Simulation summary

crystal & space group & case & method & remark & result & observed \\
\hline
B2 CuZr & - & (111) in-plane biaxial strain of -3% & SevenNet-0 (machine-learned potential) & - & strain energy 15.76 meV per atom; average in-plane normal stress (+ tensile, − compressive) -4.982 GPa & - \\
monoclinic ordered SnS$_{0.5}$Se$_{0.25}$Te$_{0.25}$ & Pm & -1.5% biaxial (001) strain at constant perpendicular cell length & rev-vdW-DF2 & - & average nearest-neighbor distance ⟨d$_{NN}$⟩ 2.726 Å; shortest Se–X distance (X in the first shell) 2.760 Å; maximum first-shell bond length around selenium 2.849 Å & - \\
BaTiSi3O9 & P-6c2 & - & HSEsol & - & calculated band-gap energy 4.77 eV & - \\
ZnPtAs2 & R3m & - & MACE-MPA-0 (machine-learned potential) & - & formation energy per atom -0.07 eV/atom & - \\
tetragonal In$_3$Te$_2$S & I4/mmm & under an applied pressure of 3 GPa & SevenNet-l3i5 (machine-learned potential) & - & atomic volume 26.6 A^3/atom & - \\
PbFCl-type ZrOS & - & (110) in-plane biaxial strain of -2.4% & MACE-MPA-0 (machine-learned potential) & - & strain energy 16.90 meV per atom; average in-plane normal stress (+ tensile, − compressive) -8.487 GPa & - \\
cubic GdPt$_4$In & F$\bar{4}$3m & +1.5% biaxial (001) strain at constant perpendicular cell length & rSCAN & - & calculated band-gap energy 0.00 eV & - \\
hexagonal ordered In$_{0.5}$Ga$_{0.5}$S & P6$_3$mc & - & PBE+D3(BJ) & doubtful & mean high-frequency relative permittivity 6.832 & - \\
orthorhombic W$_2$Al$_3$ & Fmmm & - & DFT (PBE) & - & minimum optical phonon frequency ω$_{min}$ at the Γ point (imaginary modes negative) -37.77 1/cm & - \\
trigonal MgZn$_5$O$_6$ & P3m1 & +3% strain applied along the [1$\bar{1}$00] axis & PET-OMat-S+D3(BJ) (machine-learned potential) & - & strain energy 4.007 meV per atom; tension-positive uniaxial stress 3.587 GPa & - \\
monoclinic ordered CdS$_{0.5}$Se$_{0.5}$ & Cm & Cm ordering, 56% unlike pairs & PET-OMAD-S (machine-learned potential) & - & energy measured from that of the Cm ordering with an unlike-pair fraction of 44% -1.536 meV per atom & - \\
2H-GaSb & - & (0001) in-plane biaxial strain of +1.2% & DFT (PBEsol) & - & atomic volume 29.1 A^3/atom & - \\
cubic NaS & Fm$\bar{3}$m & under an applied pressure of 6 GPa & DFT (LDA) & - & atomic volume 18.4 A^3/atom & NaS (R-3m) at ambient pressure: volume 26.23 Å³/atom (diffraction) \\
hexagonal BaVSe$_3$ & P6$_3$/mmc & ferromagnetic order & DFT (PBEsol) & - & calculated band-gap energy 0.00 eV & - \\
tetragonal SrMnSbF & P4/nmm & (001) in-plane biaxial strain of -0.75% & DFT (PBE) & - & magnetic moment 0.00 μB per atom & - \\
orthorhombic GaAl$_5$As$_6$ & Pmm2 & - & HSE06@PBE & - & calculated band-gap energy 2.07 eV & - \\
orthorhombic Nb$_2$O$_5$ & Pmm2 & (010) in-plane biaxial strain of +0.5% & DFT (LDA) & - & electron effective mass m* 0.55 m_e & Nb2O5 (α): electron mass 4 m_e (oxygen-deficient, n-type, Seebeck effect) \\
trigonal B$_6$Al$_2$P$_7$As & P3m1 & - & PET-OMAD-S (machine-learned potential) & - & elastic stiffness c44 65.72 GPa; polycrystalline Poisson's ratio ν (Hill average) 0.253; H$_V$ (empirical estimate) 11.20 GPa; longitudinal sound velocity v$_l$ (polycrystalline) 8.445 km s⁻¹; transverse acoustic velocity v$_T$ in polycrystalline form 4.855 km s⁻¹; elastic Debye temperature θ$_D$ 673.4 K & - \\
InAlAsSb & R3m & - & PET-OMAD-S (machine-learned potential) & - & minimum optical phonon frequency ω$_{min}$ at the Γ point (imaginary modes negative) 43.12 1/cm & - \\
ordered InSbS$_{1.5}$TeSe$_{0.5}$ & - & isolated sheet, using the Bi$_2$Sb$_2$S$_3$Te$_2$Se cell parameters & AM05 & - & calculated band-gap energy 0.84 eV & - \\
monoclinic ordered Ga$_{1.5}$Al$_{0.5}$BN$_3$ & Cm & - & DFT (PBEsol) & - & hole conductivity effective mass (directional harmonic mean) 0.665 m_e & - \\
ordered HfSe$_{0.25}$S$_{1.75}$ & - & isolated sheet & rVV10 & - & conduction band minimum below the vacuum level 5.23 eV & - \\
orthorhombic Ta$_2$NbAsO$_{10}$ & Amm2 & - & HSE06@PBE & - & calculated band-gap energy 4.90 eV & - \\
ZrSnSe$_4$ & - & isolated sheet, in-plane strain: +2.4%, biaxial & PW91 & - & calculated band-gap energy 0.00 eV & - \\
Yb2SO & P4/mmm & +1% biaxial strain in the (001) plane & DFT (r2SCAN) & - & strain energy 2.447 meV per atom; average in-plane normal stress (+ tensile, − compressive) 2.162 GPa & - \\
diamond cubic Si & - & - & DFT (LDA) & - & calculated E$_g$^dir 2.529 eV & smallest direct gap 3.4 eV (298 K, at Γ) \\
orthorhombic VWN$_2$ & Pmn2$_1$ & +4.5% biaxial (001) strain at constant perpendicular cell length & DFT (r2SCAN) & - & average nearest-neighbor distance ⟨d$_{NN}$⟩ 1.964 Å; shortest V–X distance (X in the first shell) 1.945 Å; maximum first-shell bond length around vanadium 2.093 Å & - \\
trigonal W$_2$MoO$_9$ & P$\bar{3}$m1 & +3% biaxial (0001) strain at constant perpendicular cell length & HSE06@PBE & - & calculated E$_g$^dir 2.013 eV & - \\
cubic ordered Ba$_{0.5}$Sr$_{0.5}$Zr$_{0.5}$Ti$_{0.5}$O$_3$ & F$\bar{4}$3m & (001) in-plane biaxial strain of +1% & DFT (PBE) & - & strain energy 2.748 meV per atom; average in-plane normal stress (+ tensile, − compressive) 3.159 GPa & - \\
CaMg4Y & P-6m2 & -0.8% biaxial strain in the (0001) plane & DFT (PBEsol) & - & atomic volume 26.0 A^3/atom & - \\
Hf3ZrC2N2 & C2/m & -1.2% biaxial strain in the (001) plane & DFT (PBE) & - & maximum first-shell bond length around zirconium 2.337 Å; out-of-plane strain normal to (001) 0.635 % & - \\
In2Al4AsPSb4 & P3m1 & +2.25% shear strain between [1-100] and [11-20] & DFT (PBE) & - & average nearest-neighbor distance ⟨d$_{NN}$⟩ 2.612 Å; shortest As–X distance (X in the first shell) 2.588 Å; maximum first-shell bond length around arsenic 2.676 Å & - \\